First-principles data

Q: What does revTPSS give for tetragonal MnLaSi (space group P4/nmm)?
A: The ΔE_f is -0.55 eV per atom.

Q: What does r2SCAN give for a (110)-oriented surface of orthorhombic ReTaSi (space group Ima2)?
A: The work function is 4.25 eV.

Task: estimate the TASK result for monoclinic Sr₂O₂F₂ (space group C2/m).
Answer: theoretical TASK band gap indirectness (E_dir − E_g) 0.11 eV

Task: estimate the r2SCAN result for rhombohedral PdCo₂V (space group R-3m).
Answer: density ρ 9.28 g cm⁻³, decomposition energy (negative if stable) 85 meV per atom, cohesive energy of the solid 4.63 eV per atom and DOS at the Fermi level 0.58 per eV per atom

Q: What does r²SCAN+U give for tetragonal MnBa₂O₄ (space group I4/mmm)?
A: The atomic volume is 14.6 Å³/atom.

Measurements on SiP (Cmc21) find a volume of 20.64 Å³/atom (293 K, diffraction).
Q: What does r²SCAN+rVV10 give for orthorhombic SiP (space group Cmc2₁)?
A: The atomic volume is 20.8 Å³/atom.

Experimentally, NiScSb (F-43m) has a band gap of 0.38 eV (Arrhenius fit of resistivity).
Task: estimate the HSE06 result for half-Heusler NiScSb (space group F-43m).
Answer: theoretical band-gap energy 0.39 eV

Task: estimate the r2SCAN result for MnFe3Si4 (space group R3).
Answer: ΔE_f -0.28 eV per atom

Q: What does r²SCAN+rVV10 give for cubic BiAuLi₂ (space group F-43m)?
A: The bulk modulus K is 56 GPa.

Experimentally, SnCu4S4 (Pnma) has a band gap of 0.92 eV.
Task: estimate the HSE06 result for orthorhombic SnCu₄S₄.
Answer: theoretical smallest direct gap 0.58 eV

Q: What does r2SCAN give for tetragonal CoFe₈ (space group I4/mmm)?
A: The maximum local magnetic moment is 2.86 μB, the saturation magnetization is 2.57 T, the magnitude of the spin polarisation of the Fermi-level density of states is 65 % and the lowest energy among non-FM spin configurations, referenced to FM is 214 meV per magnetic atom.

Task: estimate the HSE06 result for monoclinic Ga₂Sc₄O₉ (space group P2₁/c).
Answer: theoretical band-gap energy 5.50 eV